Calculated properties

Q: What does r2SCAN meta-GGA give for In₃Ru in P4₂/mnm?
A: The bulk modulus B0 is 94 GPa.

Q: What does r2SCAN+rVV10 give for CuGaSiSe4 in I-4?
A: The E_form is -0.54 eV per atom.

Q: What does r2SCAN+D4 give for phosphoryl nitride in Pca2₁?
A: The E_form is -1.09 eV per atom.
When PON (alloy, I-42d) is measured, the formation enthalpy is -371.7 kJ/mol (298 K, high-temperature solution calorimetry in sodium molybdate melt).

Task: estimate the DFT (PBE) result for SnHgAs₂ in I4̄2d.
Answer: magnetic moment per atom 0.00 Bohr magnetons per atom